{"compound": "InGaAlN₃", "space_group": "P3m1, No. 156", "method": "HSE06@PBE", "calculated minimum direct band gap [eV]": 1.943}
{"compound": "Li₈S₃O", "space_group": "Pm3̄m, No. 221", "method": "PET-OMat-S+D3(BJ) (machine-learned potential)", "cell volume per atom [Å^3/atom]": 12.5}
{"compound": "CoPt₂Cu", "space_group": "Pmmm, No. 47", "system": "neutral vacancy on the copper sublattice (V_Cu), calculated in a cell of 32 atoms", "method": "GGA-PBEsol", "mean density of states in a window of roughly ±0.4 eV centred on EF [states/eV per atom]": 0.977, "spin polarization near EF [%]": -46.77, "total spin magnetic moment of the cell [Bohr magnetons]": 21.77, "largest atomic spin magnetic moment [Bohr magnetons]": 2.064}
{"compound": "Li₄Ta₃NbO₁₂", "space_group": "R3, No. 146", "method": "MACE-MPA-0 (machine-learned potential)", "formation enthalpy [eV atom⁻¹]": -2.82}
{"compound": "Al2NP", "space_group": "Pmn21", "method": "MACE-MPA-0 (machine-learned potential)", "Hill shear modulus [GPa]": 49.74, "Young's modulus (Voigt–Reuss–Hill average) [GPa]": 130.4, "highest zone-center phonon frequency of the computed cell [cm-1]": 582.3, "Poisson's ratio (Voigt–Reuss–Hill average)": 0.311, "Vickers hardness HV from an empirical formula [GPa]": 7.510, "longitudinal wave velocity of the polycrystalline aggregate [km s⁻¹]": 8.088}
{"compound": "magnesium metasilicate", "space_group": "C2/m, No. 12", "system": "(100)-oriented surface, film 18.5 angstroms in thickness", "method": "GGA-PBEsol", "⟨dNN⟩ [angstrom]": 1.709, "extent of the slab's atomic coordinates along the surface normal [angstrom]": 18.10, "minimum atomic pair distance r_min [angstrom]": 1.599}
{"compound": "GaAl₄P₅", "space_group": "Cm, No. 8", "system": "neutral vacancy on the aluminum sublattice (V_Al) (site 3 of 4), calculated in a cell of 30 atoms", "method": "PBE0", "remark": "doubtful: the moment doesn't fit the electron count, so bands are partly filled on this k-mesh", "calculated largest Eg near the Fermi energy [eV]": 1.238, "calculated HOMO-LUMO energy gap ΔEHL [eV]": 0.000, "total spin magnetic moment of the cell [Bohr magnetons]": 1.5, "largest atomic spin magnetic moment [Bohr magnetons]": 0.304}
{"compound": "orthorhombic calcium titanium oxide", "system": "(001)-oriented surface, film 5.3 angstroms in thickness", "method": "r²SCAN", "remark": "doubtful: it includes the strain energy of another functional's geometry", "surface energy per unit area [J/m2]": 1.09}
{"compound": "InScN₂", "space_group": "P3m1, No. 156", "system": "neutral indium-on-scandium antisite defect (In_Sc), calculated in a cell of 36 atoms", "method": "GGA-PBEsol", "mean radial shift ⟨Δr⟩ of the defect's first neighbours (negative if inward) [angstrom]": 0.060, "greatest distance moved by any host atom [angstrom]": 0.103}
{"compound": "NbPS", "space_group": "Immm, No. 71", "system": "neutral sulfur-on-phosphorus antisite defect (S_P), calculated in a cell of 30 atoms", "method": "GGA-PBE", "mean radial shift ⟨Δr⟩ of the defect's first neighbours (negative if inward) [angstrom]": 0.031, "greatest distance moved by any host atom [angstrom]": 0.111}
{"compound": "Ba₄Zr₃SnO₁₂", "space_group": "P4/mmm, No. 123", "system": "neutral vacancy on the oxygen sublattice (V_O) (site 2 of 5), relative to the pure elements, supercell of 40 atoms", "method": "r2SCAN+rVV10", "remark": "doubtful: it includes the strain energy of another functional's geometry", "ΔEf [eV]": 7.13}
{"compound": "potassium telluride", "space_group": "Fm3̄m, No. 225", "system": "(111)-oriented surface, film 9.5 angstroms in thickness", "method": "GGA-PBEsol", "electron affinity [eV]": 1.52}
{"compound": "hafnia", "system": "thin (100)-oriented layer, film thickness ~10 Å", "method": "GGA-PBE", "a [angstrom]": 3.224, "length of lattice vector b [angstrom]": 4.860, "⟨dNN⟩ [angstrom]": 2.008, "out-of-plane distance between the outermost atoms [angstrom]": 9.267}
{"compound": "VNiSi", "space_group": "F4̄3m, No. 216", "method": "WC", "remark": "doubtful: it includes the strain energy of another functional's geometry", "formation enthalpy [eV atom⁻¹]": -0.34}
{"compound": "MgHf₂O₅", "space_group": "Cmcm, No. 63", "system": "(001)-oriented surface, film 10.5 angstroms in thickness", "method": "PW91", "VBM depth below vacuum [eV]": 5.50}
{"compound": "TiTa₂NbO₈", "space_group": "Imm2, No. 44", "system": "(010)-oriented surface, film 3.4 angstroms in thickness", "method": "GGA-PBEsol", "work function Φ [eV]": 5.12}
{"compound": "body-centered cubic potassium metal", "system": "(110)-oriented surface, film 7.5 angstroms in thickness", "method": "r²SCAN", "remark": "doubtful: it includes the strain energy of another functional's geometry", "surface energy per unit area [J/m2]": 0.11, "experimental value": "K (bcc, Im-3m): mean surface energy = 0.149 J/m²"}
{"compound": "sodium sulphide", "system": "thin (111)-oriented layer, around 11 angstroms thick, outermost sodium swapped out for potassium", "method": "HSE06@PBE", "calculated minimum direct band gap [eV]": 2.234}
{"compound": "Li₄SSe", "space_group": "R3̄m, No. 166", "method": "DFT-LDA", "average electron effective mass [m_0]": 0.39}
{"compound": "Hf₂Te₃S₃", "system": "hafnium-site zirconium (Zr_Hf) (10-fold site) in a sheet, biaxial strain ε∥ = +1%, Zr doping level 25%", "method": "GGA-PBEsol", "out-of-plane distance between the outermost atoms [angstrom]": 6.429, "average distance from the dopant site to its 2 nearest neighbors [angstrom]": 2.592, "relative variation of the area per atom [%]": 0.000}
{"compound": "Te₂Se", "space_group": "C2, No. 5", "method": "GGA-PBEsol", "remark": "doubtful: the gap is so narrow that the bands may be crossed or inverted", "calculated bandgap [eV]": 0.07}
{"compound": "Pb₂SSe", "space_group": "R3̄m, No. 166", "system": "(112̄0)-oriented surface, film 4.2 angstroms in thickness", "method": "GGA-PBEsol", "calculated minimum direct band gap [eV]": 1.831, "experimental value": "bulk PbS0.5Se0.5 (alloy, Fm-3m): band gap = 0.33 eV (300 K)"}
{"compound": "hcp cadmium metal", "system": "(101̄0)-oriented surface, film 5.1 angstroms in thickness", "method": "PBE+D3", "mean density of states in a window of roughly ±0.4 eV centred on EF [states/eV per atom]": 0.416}
{"compound": "Pd₄Se", "space_group": "P4̄2₁c, No. 114", "system": "(001)-oriented surface, film 8.5 angstroms in thickness", "method": "DFT-LDA", "mean density of states in a window of roughly ±0.2 eV centred on EF [states/eV per atom]": 0.727}